Computed values

[HSE06+D3] Lu2CCl2 (space group #166), pressurized to 3 GPa: calculated smallest direct gap = 1.840 eV, hole mass (harmonic mean over directions) = 0.872 m_e
[HSE06] copper niobium oxide CuNbO3 (space group #148): calculated smallest direct gap = 2.299 eV, median energy of the optical transitions = 3.862 eV [measured: CuNbO3 (C2/m): smallest direct gap = 2.09 eV (powder, diffuse reflectance)]
[r²SCAN] Cs2CuIrBr6 (space group Fm-3m), on the lattice of Cs2CuIrCl6: calculated smallest direct gap = 0.374 eV
[HSE06] PtSCl2 (space group #2), +2.4% isotropic strain within the (100) plane: calculated smallest direct gap = 2.883 eV
[HSE06] Tl2RbAsF6 (space group #225), at the lattice parameters of Cs2RbAsF6: calculated smallest direct gap = 3.932 eV, median energy of the optical transitions = 9.044 eV
[HSE06] hafnium iron platinum antimonide Hf2FePtSb2 (space group #122), -2.4% isotropic strain within the (001) plane: calculated smallest direct gap = 2.011 eV, hole mass (harmonic mean over directions) = 1.167 m_e, energy relative to the unstrained cell = 22.45 meV/atom, mean in-plane stress, positive in tension = -7.855 GPa
[rVV10] C2H3AuClN (space group #11): calculated smallest direct gap = 3.409 eV
[HSE06] Si4H8N2S2 (space group C2/c), -3% biaxial strain in the (100) plane: calculated smallest direct gap = 4.824 eV
[revM06] GeSe2 (space group Fdd2), +2.4% biaxial strain in the (100) plane: calculated smallest direct gap = 4.240 eV [measured: unstrained GeSe2 (P21/c): band gap = 2.5 eV (crystalline)]
[HSE06@PBE] rock-salt NaCl (space group Fm-3m), +2.25% biaxial strain in the (110) plane, other dimensions held: calculated smallest direct gap = 6.236 eV [measured: unstrained NaCl (Fm-3m): band gap = 9.0 eV (approximate value)]
[r2SCAN0] C2As2F12N2Te4 (space group #14), pressurized to 2 GPa: calculated smallest direct gap = 2.881 eV
[M05] 15R-SiC: calculated smallest direct gap = 5.068 eV [measured: SiC (3C, F-43m): smallest direct gap = 6.0 eV (298 K)]
[HSE06] MgCdS2 (space group P3m1), on the lattice of MgZnS2: calculated smallest direct gap = 3.412 eV, hole mass (harmonic mean over directions) = 0.573 m_e
[HSE06] HfZr3O8 (space group I-42m), +1.5% biaxial strain in the (100) plane: calculated smallest direct gap = 5.690 eV, median energy of the optical transitions = 9.779 eV
[mBJ] Ca3Ga3Si2SbO14 (space group #150), +1.5% isotropic strain within the (0001) plane: calculated smallest direct gap = 5.726 eV
[PBEsol0] TiSn3SSe7 (space group P3m1), +1.5% biaxial strain in the (0001) plane, other dimensions held: calculated smallest direct gap = 1.633 eV